CsCl-type LuAu, biaxially strained by +3% in the (001) plane / PBE / (ρλ)_ab 11.11 10⁻¹⁶ Ω m² / ρ × λ parallel to the c axis 13.03 10⁻¹⁶ Ω m² / avg. in-plane stress (+ = tension) 4.575 GPa
Ni3CdN (Pm-3m) / PBE / average DOS within approximately ±0.2 eV of the Fermi level 0.634 states/eV per atom
zinc-blende AlAs, pressure: 3 GPa / PET-OMat-S (machine-learned potential) / volume per atom 23 Å³ per atom; vs experiment: AlAs (F-43m) at ambient pressure: volume = 22.67 Å³/atom (diffraction)
β-SiC / LDA / average electron effective mass 0.29 m₀; vs experiment: electron mass = 0.31 m_e (zincblende)
CdSb2O6 (P-31m) / PBEsol / volume per atom 13 Å³ per atom
hexagonal InN, pressure: 1.5 GPa / HSEsol / calculated band gap 0.7 eV; vs experiment: InN (P63mc) at ambient pressure: band gap = 0.7 eV (300 K, direct)
HfTi2B6 (R-3m, #166) / PBE / bulk modulus K 249 GPa
metacinnabar (HgS) / PBEsol / Voigt–Reuss–Hill shear modulus 15.88 GPa / Hill-averaged Young's modulus 43.79 GPa / elastic stiffness c11 71.16 GPa / elastic stiffness c12 54.71 GPa / elastic stiffness c44 24.62 GPa / Poisson's ratio (Voigt–Reuss–Hill average) 0.379; vs experiment: C11 = 81.3 GPa (cubic), C12 = 62.2 GPa (β, 300 K), C44 = 26.4 GPa (cubic)
RhPtRuAl3 (P4mm, #99) / PW91 (remark: doubtful: it includes the strain energy of another functional's geometry) / formation enthalpy -0.9 eV/atom
fcc La (Fm-3m, #225) / r2SCAN / volume per atom 37 Å³ per atom; vs experiment: volume = 37.03 Å³/atom (diffraction)
Sr4S3O (Pm-3m, #221) / PBE (remark: doubtful: the cell and its end members may not have kept one structure) / mixing enthalpy with respect to Fm-3m SrO and Fm-3m SrS 145.3 meV atom⁻¹
ordered Hg0.5Zn0.5S (P3m1, #156) / GLLB-SC / hole conductivity effective mass (directional harmonic mean) 0.339 m₀
face-centered cubic Ir / LDA / average DOS within approximately ±0.2 eV of the Fermi level 0.891 states/eV per atom / mean magnitude of the group velocity on the Fermi surface 8.074 10⁵ m/s / isotropically averaged Drude plasma energy 10.78 eV / directionally averaged resistivity–mean free path product 3.684 10⁻¹⁶ Ω m²; vs experiment: Ir (Fm-3m): product of resistivity and mean free path = 3.8 10⁻¹⁶ Ω m² (film, 295 K, by Fuchs' model, Fuchs-Sondheimer fit of resistivity against thickness)
B1 LaSb / PET-OMAD-S (machine-learned potential) / elastic stiffness c11 127.1 GPa / elastic stiffness c12 24.67 GPa / elastic stiffness c44 -2.45 GPa
O3-NaRhO2 (R-3m), -4.5% biaxial strain in the (0001) plane, other dimensions held / HSE06@PBE / calculated band gap 3.3 eV; vs experiment: unstrained NaRhO2 (R-3m): band gap = 1.8 eV (298 K, UV-vis diffuse reflectance)
AgAuS (Cmcm, #63) / PBEsol / formation enthalpy 0.1 eV/atom